When Al substituting for Sn (next to 2 S and 4 Se) in Pb5Sn3SSe7 (space group Pm) (1 in 6) is calculated with r2SCAN, the unit-cell parameter a is 7.416 Å, the lattice parameter b is 4.392 Å, the unit-cell parameter c is 14.33 Å and the per-atom volume change ΔV/V0 is 0.330 %. When S_O (4-fold site) in mercuric tungstate (HgWO4) (space group No. 15) (1-in-16 replacement) is calculated with r2SCAN, the unit-cell parameter a is 11.63 Å, the lattice parameter b is 6.211 Å, the unit-cell parameter c is 5.250 Å, the average bond length at the dopant site (4 nearest neighbors) is 2.477 Å and the per-atom volume change ΔV/V0 is 6.360 %. We ran PBEsol on W_Nb in TiTaNb2Co8 (space group No. 115) (1-in-4 replacement) and found that its unit-cell parameter a is 4.673 Å, its unit-cell parameter c is 6.612 Å, its average bond length at the dopant site (16 nearest neighbors) is 2.751 Å and its per-atom volume change ΔV/V0 is -0.622 %. When Y4RhNi (space group No. 15) is calculated with r2SCAN, the unit-cell parameter a is 8.849 Å, the lattice parameter b is 13.28 Å, the unit-cell parameter c is 6.331 Å, the density is 5.738 g/cc, the average nearest-neighbour interatomic distance is 2.780 Å and the angle β between the conventional lattice vectors a and c is 126.4 degrees. When Zn5S2Se3 (space group No. 8) is calculated with r2SCAN, the unit-cell parameter a is 6.800 Å, the lattice parameter b is 19.64 Å and the unit-cell parameter c is 3.927 Å. We ran r2SCAN on Ca5GaGe2 (space group I4/mcm) and found that its unit-cell parameter a is 7.754 Å and its unit-cell parameter c is 14.96 Å. We ran r2SCAN on In_Si in Li2CdSiS4 (space group No. 82) (1-in-4 replacement) and found that its unit-cell parameter a is 5.586 Å, its unit-cell parameter c is 10.94 Å, its average bond length at the dopant site (4 nearest neighbors) is 2.450 Å and its per-atom volume change ΔV/V0 is 2.306 %. We ran r2SCAN on Cs2AgAuTe2 (space group No. 187) and found that its unit-cell parameter a is 4.794 Å, its unit-cell parameter c is 11.26 Å, its density is 6.118 g/cc, its average nearest-neighbour interatomic distance is 3.160 Å and its shortest nearest-neighbor distance is 2.768 Å. We ran r2SCAN on Sr3AlO4H (space group I4/mcm) and found that its unit-cell parameter a is 6.735 Å and its unit-cell parameter c is 11.18 Å. In the lab, it shows a = 6.756, c = 11.157 Å (powder diffraction). When AuBiO2 (space group No. 11) is calculated with r2SCAN, the unit-cell parameter a is 6.435 Å, the lattice parameter b is 3.613 Å, the unit-cell parameter c is 6.713 Å, the density is 10.38 g/cc, the average nearest-neighbour interatomic distance is 2.063 Å and the angle β between the conventional lattice vectors a and c is 116.1 degrees. When Al substituting for Ge in pyrochlore Lu2Ge2O7 (space group Fd-3m) (1 in 8) is calculated with r2SCAN, the unit-cell parameter a is 9.810 Å, the average bond length at the dopant site (6 nearest neighbors) is 1.908 Å and the per-atom volume change ΔV/V0 is -0.142 %. When FeCoSb4 (space group P2/m) is calculated with PBEsol, the unit-cell parameter a is 5.674 Å, the lattice parameter b is 3.221 Å, the unit-cell parameter c is 6.390 Å, the density is 8.558 g/cc, the average nearest-neighbour interatomic distance is 2.523 Å and the angle β between the conventional lattice vectors a and c is 90.15 degrees.